First-principles data

1. indium aluminum gallium arsenide (In₈AlGaAs₁₀) (Pm, No. 6): PET-MAD-S 1.6 (machine-learned potential) E_f -0.39 eV per atom
2. In₄Se₃S (Cm, No. 8): r²SCAN+D3(BJ) E_f -0.68 eV per atom
3. cadmium zinc niobium oxide (CdZnNb₂O₇) (C2, No. 5): DFT-PBE E_f -2.14 eV per atom
4. yttrium scandium indium nitride (YSc₄In₂N₇) (Cm, No. 8): SevenNet-0 (machine-learned potential) E_f -1.28 eV per atom
5. hafnium zirconium niobium telluride (HfZrNbTe₆) (Cm, No. 8): PBE+D3(BJ) E_f -0.69 eV per atom
6. Bi4AsTe4Cl (C2/m): MACE-MPA-0+D3(BJ) (machine-learned potential) E_f -0.28 eV per atom
7. PdTa2S2Se4 (C2/m), sheet, 1 layer: PBE+D3(BJ) E_f -0.64 eV per atom
8. lead cadmium telluride (PbCdTe₂) (R3̄m, No. 166): optB86b-vdW (remark: doubtful: it includes the strain energy of another functional's geometry) E_f -0.33 eV per atom
9. Cu₂STe (P4mm, No. 99): DFT (LDA) (remark: doubtful: it includes the strain energy of another functional's geometry) E_f -0.07 eV per atom
10. molybdenum chromium silicide (MoCrSi₂) (P2₁, No. 4): DFT-PBE (remark: doubtful: it includes the strain energy of another functional's geometry) E_f -0.28 eV per atom
11. MgCd4HgSe6 (Cm): DFT-r2SCAN E_f -0.78 eV per atom
12. alpha-aluminium oxide: DFT-PBE E_f -2.99 eV per atom; vs measured: formation enthalpy = -1675 kJ/mol (298.15 K)
13. MoSSe (Cm, No. 8), freestanding sheet, number of layers: 1: DFT (LDA) (remark: doubtful: it includes the strain energy of another functional's geometry) E_f -0.83 eV per atom
14. Zn₂SeS (P2, No. 3): MACE-MPA-0 (machine-learned potential) E_f -0.56 eV per atom
15. CsK3Pb2O6 (Pm): DFT (LDA) (remark: doubtful: it includes the strain energy of another functional's geometry) E_f -1.51 eV per atom
16. fluorite-type CoSi2 (Fm-3m): DFT-PBEsol E_f -0.58 eV per atom; vs measured: formation enthalpy = -102.9 kJ/mol
17. Cu4ICl3 (P-43m): DFT-PBEsol E_f -0.37 eV per atom
18. Sr3BaHF7 (Amm2): SevenNet-0 (machine-learned potential) E_f -3.47 eV per atom
19. SnSi₃C₄ (P3m1, No. 156): DFT-PBEsol E_f 0.11 eV per atom
20. GaAl5As6 (Pmm2): DFT-PBEsol (remark: doubtful: it includes the strain energy of another functional's geometry) E_f -0.39 eV per atom
21. KLiTaNbO6 (R3): SevenNet-0 (machine-learned potential) E_f -2.56 eV per atom
22. cobalt nickel silicide (CoNi₂Si₆) (P3̄m1, No. 164): revPBE (remark: doubtful: it includes the strain energy of another functional's geometry) E_f -0.35 eV per atom
23. Al₄As₃Sb (Pmm2, No. 25): DFT (LDA) E_f -0.37 eV per atom
24. scandium copper silicide (ScCuSi) (P6̄2m, No. 189): PW91 (remark: doubtful: it includes the strain energy of another functional's geometry) E_f -0.66 eV per atom
25. niobium tetratelluride (NbTe₄) (P4/mcc, No. 124): DFT-PBEsol (remark: doubtful: it includes the strain energy of another functional's geometry) E_f -0.28 eV per atom
26. CoCu (P-6m2): DFT-PBE (remark: doubtful: it includes the strain energy of another functional's geometry) E_f 0.17 eV per atom
27. cobalt nickel aluminum silicide (CoNi₄Al₃Si₂) (Amm2, No. 38): MACE-MPA-0 (machine-learned potential) E_f -0.55 eV per atom
28. sodium bismuth oxide (NaBiO₂) (I4₁/amd, No. 141): MACE-MPA-0 (machine-learned potential) E_f -1.48 eV per atom
29. W₂Mo₂S₅Se₃ (Cm, No. 8), freestanding sheet, number of layers: 1: PET-MAD-S 1.6+D3(BJ) (machine-learned potential) E_f -0.82 eV per atom
30. GaAl₃B₂N₆ (Cm, No. 8): DFT-PBE E_f -0.92 eV per atom
31. ScNbSe₂Te₂ (Pmn2₁, No. 31), freestanding sheet, number of layers: 1: optB88-vdW E_f -0.82 eV per atom
32. BiSbTe₃ (Cm, No. 8): PBE+D3(BJ) E_f -0.12 eV per atom